DFT results

According to DFT (r2SCAN), W2Ru2Cu3Ni in Fmmm, no. 69 has an atomic volume of 13.0 Å3/atom.

At the MVS level, Zr2W2N3 in C2/m (+0.8% uniaxial strain along [100]) shows a D(E) averaged from about 0.2 eV below to about 0.2 eV above EF of 0.234 states/eV per atom.

According to PET-OMat-S (machine-learned potential), Ni2CuAl in Pmmn has an E_f of -0.38 eV per atom. Experimentally, Ni2CuAl (alloy, Pm-3m) has a formation enthalpy of -155.6 kJ/mol (high-temperature direct reaction calorimetry).

According to r2SCAN+D3(BJ), C4H5BrN2O in P-1 (at 2 GPa) has a distance from hydrogen to the furthest atom in its first coordination sphere of 1.091 Å and a relative volume change of -11.35 %.

According to DFT (PBEsol), Cd2GeS4 in I-42m, no. 121 has an average electron effective mass of 0.22 m0.

According to PBEsol+SOC, NpOSe in P4/nmm, no. 129 (under uniaxial strain of +0.8% in the [100] direction) (remark: doubtful) has a D(E) averaged from about 0.2 eV below to about 0.2 eV above EF of 1.497 states/eV per atom.

According to DFT (LDA), WPdTe3Se in P3m1 has an E_f of -0.02 eV per atom.

According to DFT (PBEsol), Au4ZrS4 in I-42m, no. 121 has a reflectance R at λ = 589 nm of 36.29 %, a refractive index at 589 nm of 3.868, an optical constant k at λ = 589 nm of 0.768, a refractive index at 193 nm of 2.030 and an optical constant k at λ = 193 nm of 1.452.

According to PET-OMat-S (machine-learned potential), Pb2GeZnTe4 in Cmmm, no. 65 has a Hill-averaged shear modulus GH of 17.61 GPa, a Hill-averaged Young's modulus of 44.55 GPa, a polycrystalline Poisson's ratio ν (Hill average) of 0.265, a polycrystalline longitudinal sound velocity of 2.810 km/s, a transverse wave speed cT in a polycrystalline solid of 1.589 km/s and a Debye temperature derived from elastic moduli of 166.3 K.

According to DFT (r2SCAN), ordered PbS0.25Te0.75 in R-3m, no. 166 (biaxial ε∥ = -3%, (0001) plane) has a strain energy of 12.99 meV atom⁻¹ and a mean in-plane stress σ∥ (positive = tensile) of -2.163 GPa.

At the HSE06+BSE level, calcia (CaO) shows a lowest direct exciton binding energy of 0.473 eV, an energy of the first bright exciton of 5.215 eV and a RI at 589 nm (incl. excitons) of 2.005. Experimentally, it has a refractive index of 1.83 (at 589.3 nm, 293 K).

According to DFT (r2SCAN), chalcopyrite CdSnP2 in I-42d (+1% biaxial strain in the (100) plane) has a calculated energy gap of 0.76 eV. When unstrained CdSnP2 (chalcopyrite, I-42d) is measured, the band gap is 1.17 eV.

According to DFT (LDA), C3H6S in P21/c (remark: doubtful: it includes the strain energy of another functional's geometry) has an E_f of -0.10 eV per atom.

At the DFT (PBEsol) level, RuAl3 in P6_3/mmc, no. 194 (biaxial ε∥ = +1%, (11-20) plane) shows a D(E) averaged from about 0.2 eV below to about 0.2 eV above EF of 0.258 states/eV per atom, a strain energy of 2.473 meV atom⁻¹ and a mean in-plane stress σ∥ (positive = tensile) of 2.638 GPa.

At the mBJ level, B20 cobalt monosilicide in P2_13, no. 198 (biaxial ε∥ = +3%, (110) plane) shows a calculated energy gap of 0.00 eV.

According to DFT (PBEsol), Cr3Si in Pm-3n has an atomic volume of 11.2 Å3/atom. When it is measured, the volume is 11.81 Å³/atom (diffraction).

At the DFT (r2SCAN) level, Sn2Ge3STe4 in C2/m, no. 12 shows a cell parameter a of 14.24 Å, a b of 4.277 Å, a lattice parameter c of 10.37 Å, a ρ_calc of 6.032 g/cc, an average nearest-neighbor distance ⟨dNN⟩ of 2.888 Å and a β angle of the conventional unit cell of 119.5 °.

According to vdW-DF-C09, Na2SiMoN4 in I-4, no. 82 (biaxial ε∥ = +1.5%, (001) plane) has a mh* (harmonic average over directions) of 1.564 m0, a strain energy of 2.028 meV atom⁻¹ and a mean in-plane stress σ∥ (positive = tensile) of 1.595 GPa.

According to MACE-MPA-0 (machine-learned potential), Mg6Pt2Ag in P-3m1, no. 164 has a Hill-averaged shear modulus GH of 20.14 GPa, a Hill-averaged Young's modulus of 55.17 GPa, a C11 of 118.4 GPa, a C12 of 66.43 GPa, a C13 of 35.24 GPa and a C33 of 125.4 GPa.

According to DFT (LDA), C16H22Br6F2N2Sn in P-1 has an E_f of -0.40 eV per atom.

At the AM05 level, La6FeCoC8 in P-1, no. 2 (remark: doubtful: it includes the strain energy of another functional's geometry) shows an E_f of -0.16 eV per atom.

According to DFT (LDA), ordered Zr0.5Ti0.5O2 in C2/m, no. 12 has an E_f of -3.53 eV per atom. In experiments on ZrTiO4 (Pbcn), the formation enthalpy is -2024.1 kJ/mol, or -3.4964 eV/atom (298 K).

According to DFT (PBEsol), SrIrNi in Imma (+1.6% uniaxial strain along [100]) has an atomic volume of 17.4 Å3/atom.

According to N12, BaIn4Sb2 in C2/m, no. 12 (remark: doubtful: it relaxed to a cell whose proportions differ from the given one's by over 8%) has a D(E) averaged from about 0.2 eV below to about 0.2 eV above EF of 0.370 states/eV per atom.

At the optB88-vdW level, Cr3Ir in Pm-3n (at 5 GPa) shows a D(E) averaged from about 0.2 eV below to about 0.2 eV above EF of 1.466 states/eV per atom.

At the DFT (r2SCAN) level, CsFeI2Br in C2/m (spins up-up-down) shows a net magnetic moment μ of 0.27 μ_B/atom.

At the DFT (r2SCAN) level, Sr2RuCuZn6 in C2/m, no. 12 (biaxial ε∥ = +1%, (001) plane) shows a distance from strontium to the furthest atom in its first coordination sphere of 4.290 Å and a (001) out-of-plane strain of -1.198 %.

According to PBEsol+SOC, Ba2In6Cd in P-3m1 has a D(E) averaged from about 0.2 eV below to about 0.2 eV above EF of 0.522 states/eV per atom.

According to hybrid DFT (HSE06), Ag2AsOF5 in Imm2, no. 44 (biaxial ε∥ = +1%, (001) plane) has a calculated energy gap of 3.31 eV.

According to hybrid DFT (HSE06), dreyerite (bismuth orthovanadate) has an atomic volume of 14.3 Å3/atom. When it is measured, the volume is 14.63 Å³/atom (diffraction).

According to DFT (PBEsol), Sc3Hf3MnTeSe in P-6, no. 174 (non-spin-polarized) has a D(E) averaged from about 0.4 eV below to about 0.4 eV above EF of 0.989 states/eV per atom and an energy relative to the FM-initialized state of 13.91 meV per Mn atom.

At the MGGAC level, Sr4As2ClBr in P1 shows a calculated energy gap of 2.08 eV.